PBE run on cubic zinc telluride, uniaxial strain ∥ [110]: -4.5% (remark: without LO-TO splitting) finished: top optical phonon = 176 cm-1; vs measured: unstrained ZnTe (zinc blende, F-43m): highest zone-centre phonon 177 cm⁻¹ (single crystal, 300 K, off-resonance Raman)
PET-OMat-S (machine-learned potential) run on TiWIrCu (P4mm) (remark: without LO-TO splitting) finished: top optical phonon = 267 cm-1
MACE-MPA-0 (machine-learned potential) run on Mo2PtCo (P3m1) (remark: without LO-TO splitting) finished: top optical phonon = 188 cm-1
PET-OMat-S+D3(BJ) (machine-learned potential) run on B20 cobalt monosilicide, biaxial ε∥ = -3%, (001) plane (remark: without LO-TO splitting) finished: top optical phonon = 494 cm-1; vs measured: unstrained CoSi (P213): highest zone-centre phonon 420 cm⁻¹ (single crystal, infrared reflectivity)
PET-OMat-S (machine-learned potential) run on rock-salt CaO (Fm-3m), at 3 GPa (remark: without LO-TO splitting) finished: top optical phonon = 273 cm-1; vs measured: CaO (Fm-3m) at ambient pressure: highest zone-centre phonon 295 cm⁻¹ (infrared dielectric response)
PBEsol run on silicon dioxide (Ama2), biaxial ε∥ = +2%, (100) plane (remark: without LO-TO splitting) finished: top optical phonon = 1196 cm-1; vs measured: unstrained SiO2 (rutile (stishovite), P42/mnm): highest zone-centre phonon 967 cm⁻¹ (Raman scattering)
SevenNet-0 (machine-learned potential) run on rock-salt titanium mononitride (Fm-3m) (remark: without LO-TO splitting) finished: top optical phonon = 491 cm-1
PBEsol run on hexagonal germania (remark: without LO-TO splitting) finished: top optical phonon = 902 cm-1; vs measured: highest zone-centre phonon 960 cm⁻¹ (Raman)
PBEsol run on CoNiAl2 (P4/mmm), +2.4% (100) biaxial strain, out-of-plane dimension fixed (remark: without LO-TO splitting) finished: top optical phonon = 353 cm-1
PBE+D3 run on Sb2Te3 (R-3m), at 2 GPa (remark: without LO-TO splitting) finished: top optical phonon = 165 cm-1; vs measured: Sb2Te3 (rhombohedral, R-3m) at ambient pressure: highest zone-centre phonon 165 cm⁻¹ (Raman spectroscopy)
MACE-MPA-0 (machine-learned potential) run on ScInAl2O6 (P-3m1) (remark: without LO-TO splitting) finished: top optical phonon = 738 cm-1
PBE+D3(BJ) run on ordered In0.5Ga0.5S (P-6m2), in the unit cell of InGaSe2 (remark: without LO-TO splitting) finished: top optical phonon = 309 cm-1
LDA run on CdSnSe2 (P3m1), in the unit cell of CdZnSe2 (remark: without LO-TO splitting) finished: top optical phonon = 260 cm-1
LDA run on SnSi2Ge3 (Imm2), uniaxial strain ∥ [010]: -2% (remark: without LO-TO splitting) finished: top optical phonon = 412 cm-1
PBE run on B2 W0.5Mo0.5 (remark: without LO-TO splitting) finished: top optical phonon = 181 cm-1
GFN1-xTB (tight binding) run on Ga6AlP4As3 (R3m) (remark: without LO-TO splitting) finished: top optical phonon = 384 cm-1
SevenNet-l3i5 (machine-learned potential) run on ScGaBiAlO6 (R3) (remark: without LO-TO splitting) finished: top optical phonon = 662 cm-1
MACE-MPA-0 (machine-learned potential) run on CuAu-I-type GaAs0.5Sb0.5, biaxial ε∥ = -1.2%, (001) plane (remark: without LO-TO splitting) finished: top optical phonon = 230 cm-1
LDA run on Al2CO (P-6m2), at 3 GPa (remark: without LO-TO splitting) finished: top optical phonon = 788 cm-1
PBE run on AgAl3 (P4/mmm), -3% biaxial strain in the (001) plane (remark: without LO-TO splitting) finished: top optical phonon = 308 cm-1
PBEsol run on Ca3MgO4 (P4/mmm) (remark: without LO-TO splitting) finished: top optical phonon = 591 cm-1
r²SCAN run on B2 AuLi (remark: without LO-TO splitting) finished: top optical phonon = 330 cm-1
GFN1-xTB (tight binding) run on tungsten diselenide, free-standing 2D crystal, strained +2% along both in-plane axes (remark: without LO-TO splitting) finished: top optical phonon = 302 cm-1
PBE run on SbVC2, sheet, +1.2% biaxial strain in its plane (remark: without LO-TO splitting) finished: top optical phonon = 711 cm-1
PBE run on Sc2YN3 (I4/mmm) (remark: without LO-TO splitting) finished: top optical phonon = 577 cm-1
optB88-vdW run on MnZnTe2 (P-3m1) (remark: not the ground state; without LO-TO splitting) finished: top optical phonon = 160 cm-1
PBEsol run on C15 MgCu2 (remark: without LO-TO splitting) finished: top optical phonon = 314 cm-1
AM05 run on CaLi2 (I4/mmm) (remark: without LO-TO splitting) finished: top optical phonon = 307 cm-1
PBE run on MgSn2SSe2 (P-3m1) (remark: without LO-TO splitting) finished: top optical phonon = 244 cm-1
PET-OMat-S (machine-learned potential) run on Ni3Sn2Bi2 (C2/m) (remark: without LO-TO splitting) finished: top optical phonon = 194 cm-1
MACE-MPA-0 (machine-learned potential) run on TiTaSi (Pnma) (remark: without LO-TO splitting) finished: top optical phonon = 401 cm-1
PET-OMat-S (machine-learned potential) run on Co3Cu3Sn2 (R3m) (remark: without LO-TO splitting) finished: top optical phonon = 210 cm-1